With r²SCAN+rVV10, we obtain for AsRhSi (Pmn21) a ρ of 7.14 g/cc, a formation energy with respect to competing phases of 111 meV per atom, a cohesive energy (E_coh) of 5.07 eV per atom and a DOS at EF of 0.20 per eV per atom.
With DFT (r2SCAN), we obtain for B2Os2Sr (Fddd) an elastic shear modulus of 54 GPa and a modulus of elasticity of 148 GPa.
With DFT (r2SCAN), we obtain for Bi2CdMg4Pb (R3m) a ΔEf of -0.19 eV per atom.
Calculations on C4V5 (I4/m) with DFT (r2SCAN) yield an elastic shear modulus of 167 GPa and a modulus of elasticity of 408 GPa.
With DFT (r2SCAN), we obtain for W6Co7 (R-3m) a ρ of 15.12 g/cc, a formation energy with respect to competing phases of 95 meV per atom, a cohesive energy (E_coh) of 6.13 eV per atom and a DOS at EF of 0.76 per eV per atom.
With a learned potential, in random cells that it relaxed and DFT didn't, we obtain for Fe3Li4O8V (R-3m) (pair: Fe Li) a chemical ordering energy predicted by a machine learning interatomic potential of 35 meV per atom.
With r²SCANh, we obtain for Na4LiAu3O4 (Pmn21) a ΔEf of -1.11 eV per atom.
With r²SCAN+rVV10, we obtain for BaMn2P2 (I4/mmm) a V/N of 20.9 A^3/atom. In the lab, it shows a volume of 21.29 Å³/atom (diffraction).
Calculations on B1 AsNp with DFT (r2SCAN) yield a ρ of 9.90 g/cc and a cohesive energy (E_coh) of 5.02 eV per atom.
With DFT (r2SCAN), we obtain for FeH3Hf (Cmcm) a max. atomic moment of 0.96 Bohr magnetons, a saturation magnetisation μ_0M_s of 0.00 T and an E(lowest non-FM order) − E(FM) of -77 meV per magnetic atom.
With DFT (r2SCAN), we obtain for Fe2RhSi (F-43m) a V/N of 12.0 A^3/atom.
Calculations on Cr2O7V (P1) with r²SCAN+U yield a ρ of 3.42 g/cc and a formation energy with respect to competing phases of 27 meV per atom.
Calculations on Br4ClSb (C2/m) with r²SCAN+D4 yield a ΔEf of -0.49 eV per atom.
Calculations on ClNTa (Pmmn) with DFT (r2SCAN) yield a V/N of 18.4 A^3/atom.
Calculations on AgHgO4V (C2) with DFT-PBE yield a calculated bandgap energy of 1.33 eV.
Calculations on Cl3NaSn (R3c) with r²SCAN+rVV10 yield a ΔEf of -1.56 eV per atom.
With DFT (r2SCAN), we obtain for Ca3CuLa (Cmcm) a magnetization M of 0.00 μ_B/atom.
Calculations on orthorhombic N2SiZn with derived from the RPA on formation and cohesion (on PBEsol's orbitals) yield a ΔEf per N atom (RPA) of -1.76 eV.
With PBE+D3, we obtain for Si2H4Cl3 (P1) a calculated bandgap energy of 2.74 eV.
With DFT-PBE, we obtain for Ni2Mn3F10 (C2/m) a ρ of 4.22 g/cc, a formation energy with respect to competing phases of 76 meV per atom and a cohesive energy (E_coh) of 4.24 eV per atom.
Calculations on Al2Be2O5 (C2/m) with DFT-PBE yield a magnetization M of 0.00 μ_B/atom.
With DFT (r2SCAN), we obtain for TlGaSnSe4 (P2) a ΔEf of -0.53 eV per atom.
Calculations on MgRuSe2 (P-3m1) with r²SCAN+rVV10 yield a magnetization M of 0.00 μ_B/atom.
With DFT-PBE, we obtain for BeNiW (Pnma) a V/N of 11.2 A^3/atom.